Simulation summary

Task: estimate the PET-MAD-S 1.6 (machine-learned potential) result for ordered Ge1.5Si1.5N4 [R3, No. 146] (+1.6% equibiaxial strain in (0001)).
Answer: volume 10.6 Å³ per atom

Task: estimate the PBEsol result for AsCu3 [Pm-3m, No. 221].
Answer: volume 12.5 Å³ per atom
In experiments on AsCu3 (P-3c1), the volume is 13.48 Å³/atom (diffraction).

Task: estimate the PET-OMAD-S (machine-learned potential) result for tin(IV) oxide [C2/c, No. 15].
Answer: volume 15.9 Å³ per atom
Experimentally, SnO2 (P42/mnm) has a volume of 11.91 Å³/atom (diffraction).

Q: What does PBE+D3(BJ) give for TaMoS2Te2 [P3m1, No. 156] (+0.8% equibiaxial strain in (0001))?
A: The volume is 21.4 Å³ per atom.

Task: estimate the PBE result for the strontium zirconium ruthenium oxide Sr2ZrRuO6 [I4/m, No. 87] (+1% strain applied along the [100] axis).
Answer: volume 13.3 Å³ per atom

Task: estimate the r2SCAN result for the tantalum niobium sulfide Ta2Nb4S15 [Cm, No. 8].
Answer: volume 23.2 Å³ per atom

Q: What does PBE give for InBPSb [P3m1, No. 156]?
A: The volume is 20.8 Å³ per atom.

Q: What does PBEsol give for the Co-Ag-Cu compound Co2Ag3Cu [P2/m, No. 10] (at 1.5 GPa)?
A: The volume is 13.7 Å³ per atom.

Task: estimate the PET-OMAD-S (machine-learned potential) result for AuAg2Pd2 [Aea2].
Answer: volume 17.6 Å³ per atom

Q: What does PBEsol give for TiSnSi2O8 [P3]?
A: The volume is 19.2 Å³ per atom.

Q: What does PET-MAD-S 1.6 (machine-learned potential) give for anatase titanium(IV) oxide?
A: The volume is 11.3 Å³ per atom.
In the lab, TiO2 (I41/amd) shows a volume of 11.17 Å³/atom (diffraction).

Task: estimate the GFN1-xTB (tight binding) result for the yttrium gallium oxide YGa3O6 [R3, No. 146].
Answer: volume 9.9 Å³ per atom

Task: estimate the r2SCAN result for A15 trivanadium silicide.
Answer: volume 12.8 Å³ per atom
When V3Si (Pm-3n) is measured, the volume is 13.03 Å³/atom (diffraction).

Q: What does r2SCAN+SOC give for WCrGe2Si2 [Amm2, No. 38] (+2% equibiaxial strain in (001))?
A: The volume is 14.0 Å³ per atom.

Q: What does PET-MAD-S 1.6+D3(BJ) (machine-learned potential) give for ordered Sn0.5Si0.5C [P3m1, No. 156]?
A: The volume is 13.0 Å³ per atom.

Q: What does PET-MAD-S 1.6+D3(BJ) (machine-learned potential) give for HfGeZrTiO8 [I-4, No. 82]?
A: The volume is 10.5 Å³ per atom.

Q: What does PW91 give for scandium orthoaluminate [P4/mbm, No. 127]?
A: The volume is 9.6 Å³ per atom.
Experimentally, ScAlO3 (Pnma) has a volume of 9.30 Å³/atom (diffraction).

Q: What does PBE give for the lithium nickel arsenide Li5Ni9As7 [P-6, No. 174]?
A: The volume is 13.7 Å³ per atom.

Task: estimate the r2SCAN result for Pt [Fm-3m].
Answer: volume 15.3 Å³ per atom
In experiments on Pt (Fm-3m), the volume is 15.08 Å³/atom (diffraction).

Q: What does MS2 give for gamma′-Ni3Ga?
A: The volume is 11.0 Å³ per atom.

Q: What does PET-OMAD-S (machine-learned potential) give for CuIn [Pm-3m]?
A: The volume is 16.6 Å³ per atom.

Q: What does r2SCAN give for ordered Ge0.75Si0.25 [P6_3mc, No. 186]?
A: The volume is 22.1 Å³ per atom.

Q: What does PBE+D3(BJ) give for lutetium monosulfide [F-43m, No. 216]?
A: The volume is 25.7 Å³ per atom.
When LuS (Fm-3m) is measured, the volume is 19.12 Å³/atom (diffraction).

Q: What does LDA give for WTeO6 [P4/mmm, No. 123]?
A: The volume is 13.5 Å³ per atom.

Q: What does PET-OMat-S (machine-learned potential) give for the barium silver selenide BaAg2Se2 [I4/mmm, No. 139]?
A: The volume is 25.6 Å³ per atom.

Task: estimate the PBEsol result for Fe [Im-3m] (started as bcc).
Answer: volume 11.0 Å³ per atom
When it is measured, the volume is 11.73 Å³/atom (diffraction).

Q: What does r2SCAN give for CaMg2 [P63/mmc]?
A: The volume is 28.3 Å³ per atom.
Experiment gives CaMg2 (P63/mmc) a volume of 28.74 Å³/atom (293 K, diffraction).

Q: What does PET-OMAD-S (machine-learned potential) give for In2AlP2Sb [Imm2, No. 44]?
A: The volume is 26.4 Å³ per atom.

Task: estimate the PET-MAD-S 1.6 (machine-learned potential) result for Na2GaBC2 [P-6m2, No. 187].
Answer: volume 12.5 Å³ per atom

Task: estimate the SevenNet-0+D3(BJ) (machine-learned potential) result for ordered In0.5Ga0.5S [P-6m2, No. 187].
Answer: volume 23.7 Å³ per atom

Task: estimate the WC result for chalcopyrite copper aluminum selenide.
Answer: volume 22.0 Å³ per atom
In experiments on it, the volume is 21.54 Å³/atom (diffraction).

Q: What does PET-OMat-S (machine-learned potential) give for the Fe-Pt-Pd compound Fe2Pt3Pd3 [P4mm, No. 99] (-2.25% equibiaxial strain in (001))?
A: The volume is 14.5 Å³ per atom.